As measured, unstrained C (diamond, Fd-3m) has a band gap of 5.5 eV (300 K). We ran GW (G0W0@PBE) on cubic diamond (carbon) (+3% biaxial strain in the (001) plane) and found that its computed band-gap energy is 4.4 eV.
In the lab, unstrained PbSb2O6 (P-31m) shows a volume of 14.49 Å³/atom (diffraction). We ran r²SCAN+rVV10+SOC on rosiaite (lead metaantimonate) (+0.8% biaxial strain in the (10-10) plane) and found that its atomic volume is 15 Å³/atom.
We ran PBE on TaNbAsP in Imm2, No. 44 (-2% biaxial strain in the (001) plane) and found that its electronic density of states near the Fermi level (within about 0.2 eV) is 0.145 states/eV per atom, its E(ε) − E(0) is 15.04 meV atom⁻¹ and its mean biaxial stress (tension positive) is -7.173 GPa.
When Ta2Nb2CuAgAl10 in I4/mmm (+1% biaxial strain in the (001) plane) is calculated with PET-MAD-S 1.6 (machine-learned potential), the E(ε) − E(0) is 2.916 meV atom⁻¹ and the mean biaxial stress (tension positive) is 2.910 GPa.